DFT results

Formula; Symmetry; System; Method; Remark; Theoretical smallest direct gap [eV]; lab value
WMoSSe3; P3m1; -2.25% biaxial strain in the (0001) plane; GLLB-SC; -; 2.026; -
LiAsF6; #148; -; PBE0@PBE; -; 9.162; -
Sn2SeTe; -; sheet; HSE03; -; 0.636; -
alpha-LiIO3; -; -1% biaxial strain in the (0001) plane; HSE06@PBE; -; 5.058; -
willemite-II Si3N4; -; +1.6% uniaxial strain along [001]; HSE06@PBE; -; 5.638; unstrained Si3N4 (cubic spinel, Fd-3m): band gap 4.8 eV (powder, soft X-ray absorption and emission spectroscopy)
TiSi2GeO8; #2; at 4 GPa; r²SCAN; -; 2.220; -
TeI2; #136; at 0.5 GPa; PBE+D3+SOC; doubtful: the gap is so narrow that the bands may be crossed or inverted; 0.117; -
ZrSnS2Se2; #156; +1% uniaxial strain along [1-100]; GGA-PBEsol; -; 1.061; -
ordered LiAl0.25Ga0.75O2; #1; -; HSE06@PBE; -; 5.454; -
half-Heusler TiCoSb; -; at 4 GPa; GW (G₀W₀@PBE); -; 2.062; -
β-quartz SiO2; -; +3% uniaxial strain along [0001], other dimensions held; PBE+D3(BJ); -; 5.866; unstrained SiO2 (P42/mnm): optical gap 8.75 eV (single crystal, 290 K, optical absorption threshold)
K3BaSe2Br; #123; -; GW (G₀W₀@PBE); -; 2.122; -